Simulation summary

In the lab, unstrained FeNbO4 (P2/c) shows a volume of 10.82 Å³/atom (diffraction).
Task: estimate the r²SCAN result for wolframite-type iron orthoniobate ((001) plane strained biaxially by +2%).
Answer: mean atomic volume 11.1 Å³/atom

Q: What does r²SCAN give for CoLaSi2 (space group Cmcm, #63) (remark: doubtful)?
A: The mean atomic volume is 18.0 Å³/atom.

Task: estimate the r²SCAN result for PbHf4C2As (space group P-6m2, #187).
Answer: mean atomic volume 16.8 Å³/atom

Task: estimate the PET-OMAD-S (machine-learned potential) result for MgGa2SSe3 (space group P1) (+2% uniaxial strain along [001]).
Answer: mean atomic volume 24.3 Å³/atom

As measured, C2H5O3Re (P21/c) at ambient pressure has a volume of 11.16 Å³/atom (150 K, diffraction).
Q: What does HSE06+D3 give for C2H5O3Re (space group P21/c, #14) (under 4.5 GPa)?
A: The mean atomic volume is 9.1 Å³/atom.

Task: estimate the Stillinger-Weber (force field) result for ZnHgCd4S6 (space group P3m1, #156).
Answer: mean atomic volume 23.9 Å³/atom

Task: estimate the HSE06 result for NaLiLuSbS4 (space group P2/m).
Answer: mean atomic volume 21.1 Å³/atom

Experimentally, unstrained FeGa3 (P42/mnm) has a volume of 16.12 Å³/atom (diffraction).
Task: estimate the PBEsol result for FeGa3 (space group P42/mnm) (-0.75% uniaxial strain along [100]).
Answer: mean atomic volume 15.5 Å³/atom

Q: What does PET-MAD-S 1.6 (machine-learned potential) give for Pd3RuGe4 (space group Pm, #6)?
A: The mean atomic volume is 15.8 Å³/atom.

Task: estimate the r²SCAN result for In5GaP6 (space group P3m1).
Answer: mean atomic volume 24.8 Å³/atom

Task: estimate the PBEsol result for RhCs2Cl2Br4 (space group I4/mmm, #139).
Answer: mean atomic volume 30.8 Å³/atom

Task: estimate the PBEsol result for Pt7V (space group Fm-3m, #225).
Answer: mean atomic volume 14.8 Å³/atom